Relaxed structures from a DFT study of β-Ga2O3 (C2/m) with Tl on 1.67% of the Ga sites (6.3×10²⁰ cm⁻³); periodic array of neutral dopants, site beside 6 O, at the undoped r2SCAN lattice

They can include metastable forms, forms that only their symmetry keeps from distorting, and reference structures, such as a clean host or a free molecule. Many lattices were held, and may come from another functional.

A doped cell (59 Ga, 90 O and 1 Tl atoms), relaxed in r2SCAN on the undoped crystal's lattice:
150
Lattice="7.5168 7.5993 -5.6385 7.5168 -7.5993 -5.6385 -10.8679 0 -5.6456" pbc="T T T"
Ga 4.862 -0.003 -15.252
O 1.583 -0.004 -14.715
O 5.334 -0.007 -13.484
Ga 2.056 3.032 -12.952
Ga 2.059 -3.036 -12.944
Ga 2.059 -0.004 -12.944
O 3.062 -1.52 -12.668
O 9.201 -0.005 -12.66
O 3.054 1.513 -12.665
Ga -1.14 -3.034 -12.328
Ga 4.966 -1.52 -12.324
Ga -1.14 -0.006 -12.328
Ga 11.11 -0.001 -12.335
Ga 4.962 1.512 -12.331
Ga -1.129 3.019 -12.31
O 0.74 -3.036 -11.628
O 6.866 -1.52 -11.637
O 0.74 -0.004 -11.628
O 12.992 -0.003 -11.61
O 6.87 1.488 -11.638
O 0.744 3.028 -11.621
O -1.311 -4.553 -10.925
O 4.803 -3.031 -10.934
O -1.313 -1.52 -10.931
O 10.94 -1.52 -10.939
O 4.803 -0.009 -10.934
O -1.311 1.513 -10.925
O 10.941 1.515 -10.925
O 4.791 3.011 -10.94
O -1.327 4.568 -10.927
Ga 6.706 2.968 -10.253
Ga 0.575 -4.556 -10.226
Ga 6.704 -3.018 -10.245
Ga 0.572 -1.52 -10.233
Ga 12.817 -1.52 -10.221
Ga 6.704 -0.021 -10.245
Ga 0.575 1.517 -10.226
Ga 12.816 1.518 -10.227
Ga 0.557 4.555 -10.232
O -3.66 -6.089 -9.907
O 2.478 -4.555 -9.896
O -3.639 -3.038 -9.912
O 8.616 -3.032 -9.905
O 2.477 -1.52 -9.9
O -3.639 -0.002 -9.912
O 8.616 -0.007 -9.905
O 2.478 1.515 -9.896
O -3.66 3.049 -9.907
O 8.629 3.045 -9.881
O 2.456 4.538 -9.896
O -3.65 6.079 -9.937
Ga 3.483 -6.074 -9.615
Ga -2.656 -4.57 -9.633
Ga 3.479 -3.037 -9.619
Ga -2.637 -1.52 -9.617
Ga 9.621 -1.52 -9.615
Ga 3.479 -0.002 -9.619
Ga -2.656 1.531 -9.633
Ga 9.613 1.509 -9.611
Ga 3.483 3.034 -9.615
Ga -2.655 4.563 -9.614
Ga 3.409 6.079 -9.625
O 0.19 -6.076 -9.072
O -5.933 -4.556 -9.09
O 6.345 -4.511 -9.079
O 0.207 -3.037 -9.078
O -5.929 -1.52 -9.096
O 6.334 -1.52 -9.078
O 0.207 -0.002 -9.078
O -5.933 1.516 -9.09
O 6.345 1.472 -9.079
O 0.19 3.036 -9.072
O -5.934 4.563 -9.077
O 0.205 6.079 -9.076
O 6.237 4.322 -8.96
O -2.206 -4.579 -7.86
O -2.206 1.539 -7.86
O 3.962 6.079 -7.867
O 3.932 -6.074 -7.838
O 10.102 -4.55 -7.84
O 3.949 -3.034 -7.847
O -2.16 -1.52 -7.846
O 10.098 -1.52 -7.843
O 3.949 -0.006 -7.847
O 10.102 1.51 -7.84
O 3.932 3.034 -7.838
O 10.129 4.538 -7.801
O -2.183 4.567 -7.845
Ga 0.691 -6.082 -7.307
Ga 6.826 -4.55 -7.311
Ga 0.69 -3.055 -7.312
Ga -5.457 -1.52 -7.317
Ga 6.821 -1.52 -7.31
Ga 0.69 0.015 -7.312
Ga -5.461 1.528 -7.314
Ga 6.826 1.51 -7.311
Ga 0.691 3.042 -7.307
Ga 0.682 6.079 -7.305
Ga 6.828 4.513 -7.236
O 7.804 6.079 -7.103
O 7.843 -6.05 -6.978
O 1.692 -4.567 -7.014
O -4.467 -3.048 -7.05
O 7.824 -3.033 -7.016
O 1.659 -1.52 -6.991
O -4.467 0.008 -7.05
O 7.824 -0.007 -7.016
O 1.692 1.527 -7.014
O -4.463 3.046 -7.026
O 7.843 3.01 -6.978
O 1.684 4.565 -7.022
Ga 3.602 -4.56 -6.69
Ga -2.562 -3.057 -6.709
Ga -8.659 -1.52 -6.691
Ga 3.589 -1.52 -6.689
Ga -2.562 0.017 -6.709
Ga -8.646 1.54 -6.672
Ga 3.602 1.521 -6.69
Ga -2.555 3.047 -6.692
Ga 3.593 4.561 -6.696
O 5.497 -4.571 -6.002
O -0.671 -3.182 -6.049
O -6.773 -1.52 -5.987
O 5.491 -1.52 -6.002
O -0.671 0.142 -6.049
O -6.773 1.532 -5.982
O 5.497 1.531 -6.002
O -0.647 3.072 -6
O 5.475 4.562 -5.972
O -2.854 -1.52 -5.367
O 3.463 -3.062 -5.308
O -8.844 -0.008 -5.288
O 3.463 0.023 -5.308
O -2.725 1.549 -5.301
O 3.424 3.045 -5.286
Ga 5.336 -3.04 -4.609
Ga -6.96 0.004 -4.594
Ga 5.336 0 -4.609
Ga -0.811 1.591 -4.614
Ga 5.299 3.042 -4.588
Tl -0.796 -1.52 -4.472
O -5.061 0.022 -4.258
O 1.327 -1.52 -4.221
O 1.112 1.515 -4.243
Ga 2.097 3.05 -3.973
Ga 2.202 -3.091 -3.945
Ga 2.202 0.051 -3.945
O -1.28 0.238 -3.322
O 2.612 0.022 -2.163
Ga -0.689 0.046 -1.597

A doped cell (59 Ga, 90 O and 1 Tl atoms), relaxed in r2SCAN on the undoped crystal's lattice:
150
Lattice="7.5168 7.5993 -5.6385 7.5168 -7.5993 -5.6385 -10.8679 0 -5.6456" pbc="T T T"
Ga 4.859 0.003 -15.251
O 1.609 0.009 -14.69
O 5.346 -0.001 -13.482
Ga 2.084 -3.046 -12.92
Ga 2.084 0.007 -12.92
Ga 2.08 3.053 -12.922
O 9.223 -0.005 -12.684
O 3.076 -1.52 -12.642
O 3.079 1.53 -12.641
Ga -1.155 -3.039 -12.332
Ga 4.985 -1.52 -12.327
Ga -1.155 -0.001 -12.332
Ga 4.991 1.523 -12.326
Ga -1.166 3.032 -12.345
Ga 11.115 0.026 -12.24
O 0.707 3.013 -11.656
O 0.735 -3.037 -11.634
O 6.874 -1.52 -11.637
O 0.735 -0.003 -11.634
O 13.018 0.026 -11.578
O 6.881 1.512 -11.64
O -1.33 -4.548 -10.944
O 4.817 -3.037 -10.927
O -1.319 -1.52 -10.949
O 10.942 -1.52 -10.85
O 4.817 -0.003 -10.927
O -1.33 1.509 -10.944
O 10.94 1.525 -10.907
O 4.825 3.036 -10.93
O -1.338 4.562 -10.935
Ga 0.563 -4.554 -10.243
Ga 6.696 -3.043 -10.237
Ga 0.564 -1.52 -10.239
Ga 12.829 -1.52 -10.192
Ga 6.696 0.004 -10.237
Ga 0.563 1.514 -10.243
Ga 12.843 1.525 -10.203
Ga 6.702 3.045 -10.245
Ga 0.516 4.533 -10.243
O 2.377 4.354 -9.962
O -3.639 -6.071 -9.893
O 2.473 -4.514 -9.896
O -3.653 -3.043 -9.914
O 8.602 -3.039 -9.918
O 2.475 -1.52 -9.901
O -3.653 0.003 -9.914
O 8.602 0 -9.918
O 2.473 1.474 -9.896
O -3.639 3.031 -9.893
O 8.608 3.043 -9.906
O -3.649 6.079 -9.889
Ga -2.657 -1.52 -9.66
Ga 3.503 -6.003 -9.609
Ga -2.642 -4.554 -9.624
Ga 3.491 -3.018 -9.614
Ga 9.584 -1.52 -9.591
Ga 3.491 -0.022 -9.614
Ga -2.642 1.514 -9.624
Ga 9.592 1.519 -9.615
Ga 3.503 2.963 -9.609
Ga -2.658 4.557 -9.613
Tl 3.486 6.079 -9.579
O 0.14 -6.052 -9.074
O -5.915 -4.554 -9.063
O 6.335 -4.565 -9.081
O 0.204 -3.038 -9.084
O -5.928 -1.52 -9.079
O 6.335 -1.52 -9.083
O 0.204 -0.002 -9.084
O -5.915 1.515 -9.063
O 6.335 1.526 -9.081
O 0.14 3.012 -9.074
O -5.908 4.551 -9.051
O 6.328 4.578 -9.094
O 0.241 6.079 -9.086
O -2.166 -4.563 -7.854
O -2.126 -1.52 -7.917
O -2.166 1.523 -7.854
O 3.98 -6.088 -7.834
O 10.065 -4.552 -7.849
O 3.978 -3.037 -7.843
O 10.074 -1.52 -7.833
O 3.978 -0.003 -7.843
O 10.065 1.513 -7.849
O 3.98 3.048 -7.834
O -2.171 4.561 -7.844
O 10.074 4.559 -7.843
O 4.103 6.079 -7.618
Ga 0.689 -6.084 -7.322
Ga 6.805 -4.562 -7.304
Ga 0.719 -3.048 -7.324
Ga -5.449 -1.52 -7.307
Ga 6.802 -1.52 -7.308
Ga 0.719 0.009 -7.324
Ga -5.437 1.507 -7.284
Ga 6.805 1.522 -7.304
Ga 0.689 3.044 -7.322
Ga 6.78 4.565 -7.306
Ga 0.685 6.079 -7.301
O 7.796 -6.088 -7.027
O 1.708 -4.575 -7.035
O -4.427 -3.027 -7.025
O 7.801 -3.039 -7.026
O 1.705 -1.52 -7.032
O -4.427 -0.013 -7.025
O 7.801 -0.001 -7.026
O 1.708 1.535 -7.035
O -4.437 3.03 -7.002
O 7.796 3.048 -7.027
O 1.706 4.565 -7.046
O 7.792 6.079 -7.02
Ga 3.61 -4.558 -6.686
Ga -2.496 -3.033 -6.746
Ga -8.68 -1.52 -6.701
Ga 3.607 -1.52 -6.681
Ga -2.496 -0.007 -6.746
Ga -8.683 1.528 -6.707
Ga 3.61 1.518 -6.686
Ga -2.526 3.036 -6.688
Ga 3.598 4.534 -6.601
O 5.483 -4.559 -5.982
O -0.603 -3.069 -6.015
O -6.786 -1.52 -6
O 5.483 -1.52 -5.985
O -0.603 0.029 -6.015
O -6.81 1.546 -6.017
O 5.483 1.519 -5.982
O -0.636 3.048 -6.002
O 5.501 4.534 -5.94
O -2.571 -1.52 -5.451
O 3.428 -3.044 -5.289
O -8.855 -0.002 -5.297
O 3.428 0.005 -5.289
O -2.692 1.524 -5.291
O 3.423 3.035 -5.269
Ga 5.311 -3.042 -4.584
Ga -0.766 -1.52 -4.636
Ga -7.001 0.027 -4.605
Ga 5.311 0.002 -4.584
Ga -0.814 1.514 -4.606
Ga 5.326 3.035 -4.565
O 1.115 -1.52 -4.275
O -5.14 0.206 -4.323
O 1.091 1.517 -4.267
Ga 2.099 -3.045 -3.979
Ga 2.099 0.006 -3.979
Ga 2.075 3.041 -3.977
O -1.189 -0.019 -3.455
O 2.557 0 -2.204
Ga -0.737 -0.006 -1.668
